compound; space group; case; method; remark; volume [Å^3/atom]; experiment
aluminium nitride; -; ε_biax = -1% in the (101̄0) plane; PBE; -; 10.5; unstrained AlN (P63mc): volume 10.43 Å³/atom (diffraction)
RbBiO3; Pm-3m; -2.4% uniaxial strain along [110]; PET-OMat-S (machine-learned potential); -; 16.1; -
Cd5S2Se2Te; I-4m2; -; PET-MAD-S 1.6 (machine-learned potential); -; 28.6; -
HfZrSO; P3m1; -; SevenNet-0 (machine-learned potential); -; 14.9; -
HgZnSe₂; P3m1, trigonal; -; PET-OMat-S (machine-learned potential); -; 27.1; -
Ta₂AsP; Imm2, orthorhombic; ε_biax = -1% in the (001) plane; r²SCAN; -; 16.4; -
Cu₃In₂AlO₆; C2/m, monoclinic; uniaxial strain ε = -1% along [100]; PBEsol; -; 12.4; -
Ba₃SnTi₂O₉; P4/mmm, tetragonal; -; CHGNet 0.3.0 (machine-learned potential); -; 13.7; -
Ni3PdGeSi3; Pm; -; PET-OMat-S (machine-learned potential); -; 13.3; -
β1-NiZn; P4/mmm; -3% uniaxial strain along [100]; PET-OMat-S (machine-learned potential); -; 11.9; unstrained NiZn (P4/mmm): volume 12.19 Å³/atom (diffraction)
Sr₂ZrSnO₆; P4/mbm, tetragonal; -; r²SCAN; -; 13.6; -
CdNi2SiO6; P-3m1; -; PET-OMat-S (machine-learned potential); doubtful: it relaxed to a cell whose proportions differ from the given one's by over 8%; 11.2; -
ZrMoS₄; P6̄m2, hexagonal; -; PBE+D3(BJ); -; 19.3; -
InAlO₃; P6₃/mmc, hexagonal; -; PET-OMAD-S (machine-learned potential); -; 10.9; -
ZrMoCSn; Pmm2; -; PET-OMAD-S (machine-learned potential); -; 18.8; -
CaMg₂PBi; P3m1, trigonal; -; PET-OMAD-S (machine-learned potential); -; 25.1; -
Z-phase NbCrN; -; ε_biax = -1% in the (001) plane; r²SCAN; -; 10.9; unstrained NbCrN (P4/nmm): volume 11.36 Å³/atom (diffraction)
rhombohedral BiAlO3; R3c; -2% biaxial strain in the (0001) plane; MACE-MPA-0 (machine-learned potential); -; 11.2; -
K₅LiS₃; P6̄2m, hexagonal; -; PET-MAD-S 1.6+D3(BJ) (machine-learned potential); -; 30.3; -
Be₈ErV₄; I4/mmm, tetragonal; -; PBE; -; 12.3; -
Ag₅CuSn₆; P3̄m1, trigonal; -; r²SCAN; -; 22.3; -
TiIrO₃; R3, rhombohedral; -; PBE; -; 11.0; -
H₄NF; P6₃mc, hexagonal; -; PBE; -; 10.3; volume 10.17 Å³/atom (diffraction)
In4SbBi3; Amm2; -1.6% uniaxial strain along [010]; SevenNet-l3i5 (machine-learned potential); -; 31.0; -
V₄O₃F₉; C2, monoclinic; -; PBE+U; -; 13.8; -
Ga₃PAs₂; P6₃mc, hexagonal; ε_biax = -0.8% in the (101̄0) plane; PBEsol; -; 21.5; -
Sc2Zn2CP2; P-6m2; -1.2% biaxial strain in the (0001) plane; PBE; -; 16.8; -
TiSi₂C₃; I4̄m2, tetragonal; ε_biax = +2% in the (001) plane; r²SCAN; -; 11.5; -
TiWN₂; R3̄m, rhombohedral; -; PBE; -; 9.9; -
rocksalt stannous selenide; Fm3̄m, cubic; -; PET-MAD-S 1.6 (machine-learned potential); -; 27.4; volume 27.27 Å³/atom (diffraction)
moganite (silicon(IV) oxide); C2/c, monoclinic; -; rigid-ion Morse (force field); doubtful; 12.1; volume 12.67 Å³/atom (298 K, diffraction)
Ti5Ga4; P63/mcm; -; PET-MAD-S 1.6 (machine-learned potential); -; 15.9; volume 16.21 Å³/atom (diffraction)